Computed values

Compound, Space group, System, experiment, Method, Remark, Result
Hf2ZrSnO8, Cmmm, under 1.5 GPa pressure, -, PBE, -, hole effective mass (harmonic mean over directions) 1.895 m_e
Bi2SbSe3, P3m1, +2% biaxial strain in the (0001) plane, -, PBE+D3(BJ), -, a 4.265 angstrom; c-axis lattice parameter 21.94 angstrom; D_calc 7.462 g cm⁻³; nearest-neighbor distance averaged over all atoms 2.927 angstrom; shortest Bi nearest-neighbour distance 2.888 angstrom; longest Bi bond length in the first coordination shell 3.088 angstrom
SnSi3CGe3, Cm, -, -, PBE, -, "a 7.745 angstrom; b-axis lattice constant 7.679 angstrom; c-axis lattice parameter 6.550 angstrom; D_calc 4.514 g cm⁻³; nearest-neighbor distance averaged over all atoms 2.159 angstrom; ∠(a, c) of the conventional cell 125.2 degrees"
AuIn4, Ccce, +1% biaxial strain in the (010) plane, -, PET-MAD-S 1.6 (machine-learned potential), -, mean atomic volume 24.7 Å3/atom
WMoO6, P4/mmm, ordered P4/mmm structure with 33% unlike-atom pairs, -, PBEsol, -, mean atomic volume 13.7 Å3/atom
NaLi5P2, P3m1, -, -, PBEsol, -, frequency of the lowest Γ-point optical mode (negative values denote imaginary frequencies) 116.2 1/cm; ⟨ε_∞⟩ 6.920; long-wavelength refractive index n_∞ averaged over polarisation directions 2.631
YB6, Pm-3m, -, -, SevenNet-l3i5 (machine-learned potential), -, frequency of the lowest Γ-point optical mode (negative values denote imaginary frequencies) 49.40 1/cm
zinc blende CuF, -, -, -, PBE, -, D_calc 4.690 g cm⁻³; nearest-neighbor distance averaged over all atoms 2.117 angstrom; a 4.890 angstrom; F-site bond length averaged over the 4 nearest neighbours 2.117 angstrom
Ba2ZrTiO6, Fm-3m, -1.5% axial strain along [111] at fixed cross-section, -, r²SCAN, -, E_strained − E_unstrained 3.455 meV atom⁻¹; longitudinal stress in uniaxial tension (+) or compression (−) -4.923 GPa
ε-FeSi-type NiSi, -, -, -, PBE, -, density of states within about 0.2 eV of the Fermi energy 0.331 states/eV per atom
Ga4C, P-43m, -, -, PET-OMAD-S (machine-learned potential), -, mean atomic volume 15.5 Å3/atom
delafossite AgAlO2, R-3m, -, "highest zone-centre phonon = 711 cm⁻¹ (3-layer polytype, powder, Raman)", SevenNet-0 (machine-learned potential), without LO-TO splitting, highest-frequency Γ mode without LO–TO splitting 629 1/cm
Cd4Te3Se, P-43m, -, -, bond-order (force field), -, mean atomic volume 32.3 Å3/atom
MgCu3O4, P3m1, -, -, PET-OMat-S (machine-learned potential), -, bulk modulus B_0 131 GPa
Mn4Ga3Al, Pmmm, -, -, MACE-MPA-0 (machine-learned potential), -, formation energy from the elements -0.19 eV per atom
TiSi, Cmmm, Amm2 symmetry before relaxation, -, PBEsol, -, density of states within about 0.2 eV of the Fermi energy 0.541 states/eV per atom
Al4AsPS3, P-6m2, -, -, PBE, -, a 7.569 angstrom; c-axis lattice parameter 3.572 angstrom; D_calc 2.904 g cm⁻³; nearest-neighbor distance averaged over all atoms 2.430 angstrom
defect chalcopyrite CdIn2Te4, -, -, -, PBE, doubtful, static ε_r 13.2
Sb3BiSe2Te4, -, sheet, -, HSE06@PBE, -, CBM depth below vacuum 4.27 eV
Hf2Ti2VN5, C2/m, "+2% biaxial strain in the (001) plane, other dimensions held", -, MACE-MPA-0 (machine-learned potential), -, E_strained − E_unstrained 14.83 meV atom⁻¹; average in-plane stress (tensile positive) 10.86 GPa
SiGe7, Pmm2, +1% biaxial strain in the (001) plane, -, MACE-MPA-0 (machine-learned potential), -, E_strained − E_unstrained 2.341 meV atom⁻¹; average in-plane stress (tensile positive) 1.594 GPa
In2S3, R-3m, -, "In2S3 (I41/amd): bulk modulus = 63 GPa (powder, high-pressure X-ray diffraction)", PBE+D3(BJ), -, bulk modulus B_0 42 GPa
zinc blende GaSb, F-43m, uniaxial strain ∥ [001]: -1.6%, -, r²SCAN, -, mean atomic volume 28.7 Å3/atom
K2PdCl4, P4/mmm, -, "density = 2.67 g/cm³ (298 K), a = 7.075, c = 4.112 Å (X-ray diffraction)", PBE, -, D_calc 2.510 g cm⁻³; nearest-neighbor distance averaged over all atoms 2.605 angstrom; a 7.158 angstrom; K-site bond length averaged over the 8 nearest neighbours 3.300 angstrom